First-principles data

crystal; space group; theory; volume [Å^3/atom]; observed
AgTlSe2; R-3m; r²SCAN+D3(BJ); 23; AgTlSe2 (P-31m): volume 28.01 Å³/atom (diffraction)
calcium aluminum sulfide CaAl2S4; R-3m, no. 166; PBEsol+D3(BJ); 21; -